How well do first-principles methods describe C16H24Cl4N2Pd (C2)?

Volume: measured: 11.40 Å³/atom (296 K, diffraction) | calculated: r2SCAN+rVV10 10.58 Å³/atom